Formula & Symmetry & Theory & Result & observed \\
\hline
CdSb₂O₆ & P4₂/mnm & HSE06 & computed least direct gap 2.12 eV; computed band gap with spin-orbit coupling 1.93 eV & CdSb2O6 (P-31m): band gap 3.48 eV (powder, diffuse reflectance) \\
Ac₂S₃ & Pnma & HSE06 & computed least direct gap 2.12 eV; computed band gap with spin-orbit coupling 2.04 eV; density 6.62 g/cm³; energy above competing phases -70 meV/atom & Ac2S3 (cubic, I-43d): density 6.75 g/cm³ (298 K) \\
RbTaWO₆ & Pnma & r²SCAN & computed least direct gap 4.09 eV & RbTaWO6 (Fd-3m): band gap 3.8 eV (powder) \\
RbYTi₂O₆ & P4/mmm & HSE06 & computed least direct gap 4.31 eV & - \\